Simulation summary

rhombohedral GaAlO3 (R-3) (biaxial ε∥ = -2.4%, (10-10) plane) was studied in MACE-MPA-0 (machine-learned potential), where its average volume per atom equals 9.1 Å³/atom.
W4SSe7 (Pm) was studied in PET-OMAD-S+D3(BJ) (machine-learned potential), where its average volume per atom equals 18.6 Å³/atom.
lithium niobate-type iron(II) titanate was studied in PBE, where its average volume per atom equals 10.5 Å³/atom. When FeTiO3 (R-3) is measured, the volume is 10.53 Å³/atom (diffraction).
Within PBEsol, tetragonal Sn5OSe4 (I4/mmm) is found to have an average volume per atom of 24.4 Å³/atom.
Within PBE, zinc-blende AlAs (F-43m) (-4.5% biaxial strain in the (001) plane) is found to have an average volume per atom of 22.4 Å³/atom. Experiment gives unstrained AlAs (F-43m) a volume of 22.67 Å³/atom (diffraction).
RuCo3NiSi10 (Cm) (at 12 GPa) was studied in PET-OMAD-S (machine-learned potential), where its average volume per atom equals 12.2 Å³/atom.
Within PBE, monoclinic Hf4CoCu (C2/m) is found to have an average volume per atom of 18.3 Å³/atom.
NaGaS2 (P-6m2) was studied in PBE+D3(BJ), where its average volume per atom equals 23.9 Å³/atom.
Within PET-OMat-S (machine-learned potential), ZrMn6Al3As3 (P-6m2) (+1.5% biaxial strain in the (0001) plane) is found to have an average volume per atom of 14.6 Å³/atom.
Within PBE, Ga5PAs4 (I-4) (-1.5% biaxial strain in the (001) plane) is found to have an average volume per atom of 22.7 Å³/atom.
Within PBEsol, tetragonal VTaO4 (I4_1md) (biaxial ε∥ = +2%, (001) plane) is found to have an average volume per atom of 11.1 Å³/atom.
trigonal Hg6SSe5 (P3m1) was studied in PBEsol, where its average volume per atom equals 28.4 Å³/atom.